Bi6Se4S2Te3 in Cm | HSE06+D3 | theoretical minimum direct band gap: 1.571 eV
tetragonal CClN in No. 107, pressurized to 6 GPa | r2SCAN+D3(BJ) | theoretical minimum direct band gap: 4.470 eV
cubic BYNO in No. 225, -0.5% [111] uniaxial strain | HSE06@PBE | theoretical minimum direct band gap: 4.885 eV [measured: unstrained Ba2YNbO6 (Fm-3m): band gap 3.8 eV (powder, diffuse reflectance)]
hexacelsian (barium aluminosilicate) in No. 147 | HSE06 hybrid DFT | theoretical minimum direct band gap: 6.901 eV
cubic yttrium carbide Y4C3 in No. 220 | r2SCAN meta-GGA | theoretical minimum direct band gap: 0.798 eV
rhombohedral iron copper oxide FeCuO3 in No. 148 | HSE06 hybrid DFT (remark: doubtful) | theoretical minimum direct band gap: 0.569 eV | largest local magnetic moment (spin contribution): 3.701 Bohr magnetons
KAlTe2 in P42/m | evGW0@PBEsol | theoretical minimum direct band gap: 4.028 eV
monoclinic La2In2SeS5 in No. 8, fixed Y2In2SeS5 cell | B1WC | theoretical minimum direct band gap: 1.686 eV
triclinic C8H22N2O20 in No. 2 | DSH | theoretical minimum direct band gap: 7.882 eV [measured: optical gap 4.01 eV]
LaYSn2Sb2O12 in P31m | HSE06 hybrid DFT | theoretical minimum direct band gap: 3.722 eV
Al2GeSe in I-42d, at 4 GPa | evGW0@PBEsol | theoretical minimum direct band gap: 1.902 eV
monoclinic SnGe3Se3Te in No. 6, shear strain of +1.12% between the [010] and [100] directions | HSE06@PBE | theoretical minimum direct band gap: 1.033 eV
K3Cd2F7 in I4/mmm, on the lattice of K3Zn2F7 | LAK | theoretical minimum direct band gap: 5.856 eV
triclinic C14H14N4O4 in No. 2 | GW (G0W0 from PBE) | theoretical minimum direct band gap: 4.282 eV
O3-NaScO2, shear strain of +2.25% between the [0001] and [1-100] directions | DD-RSH-CAM | theoretical minimum direct band gap: 8.149 eV | median optical excitation energy: 12.12 eV
cubic Ti-Co-Ir-Bi compound Ti4Co3IrBi4 in No. 215 | RS-DDH | theoretical minimum direct band gap: 0.770 eV | median optical excitation energy: 2.775 eV
argutite (germanium dioxide), +0.5% [100] uniaxial strain | DFT-LDA | theoretical minimum direct band gap: 1.505 eV [measured: unstrained GeO2 (rutile, P42/mnm): band gap 4.68 eV (10 K, optical absorption)]
monoclinic C4H4N8O2 in No. 14 | HSE06+D3(BJ) | theoretical minimum direct band gap: 3.599 eV
cubic strontium hafnium tin oxide SrHfSn2O6 in No. 216 | TASK | theoretical minimum direct band gap: 4.157 eV
triclinic C5H5N3O in No. 2, pressurized to 6 GPa | DFT-LDA | theoretical minimum direct band gap: 1.806 eV
tetragonal magnesium fluoride, -1% (001) biaxial strain | optB88-vdW | theoretical minimum direct band gap: 6.889 eV [measured: unstrained MgF2 (P42/mnm): band gap 12.4 eV (reflectance)]
triclinic InGa4AsPSb3 in No. 1 | HSE06 hybrid DFT | theoretical minimum direct band gap: 0.654 eV
monoclinic C4H10Cl2N10Zn in No. 15, pressurized to 16 GPa | HSE06 hybrid DFT | theoretical minimum direct band gap: 5.521 eV
monoclinic C2H8N6NiS2 in No. 14 | MGGAC | theoretical minimum direct band gap: 2.097 eV
monoclinic zinc tin oxide ZnSn2O5 in No. 15 | evGW0@PBEsol | theoretical minimum direct band gap: 2.985 eV
tetragonal barium zirconium nitride BaZrN2 in No. 129, +1.5% [001] uniaxial strain | DSH | theoretical minimum direct band gap: 2.408 eV [measured: unstrained BaZrN2 (P4/nmm): smallest direct gap 1.99 eV (298 K, diffuse reflectance)]
CaIrO3-type magnesium metagermanate, pressurized to 4 GPa | r2SCAN meta-GGA | theoretical minimum direct band gap: 3.823 eV [measured: MgGeO3 (Pbca) at ambient pressure: optical gap 5.68 eV (polycrystal, 295 K, diffuse reflectance)]
rhombohedral magnesium zinc bismuth selenide MgZnBi4Se8 in No. 160, fixed MgZnIn4Se8 cell | r2SCAN50 | theoretical minimum direct band gap: 2.270 eV
C46H26Br6N8O12 in P-1, at 3 GPa | DD-r2SCANH | theoretical minimum direct band gap: 3.008 eV
tetragonal strontium indium oxide Sr3In2O6 in No. 139, +0.75% (001) biaxial strain | HLE16 | theoretical minimum direct band gap: 2.313 eV
orthorhombic CdPb4SeTe4 in No. 44 | r2SCANh | theoretical minimum direct band gap: 1.681 eV
β-gallium selenide in No. 194, +1% [11-20] uniaxial strain | rev-vdW-DF2 | theoretical minimum direct band gap: 0.621 eV [measured: unstrained GaSe (P63/mmc): smallest direct gap 1.97 eV (powder, diffuse reflectance)]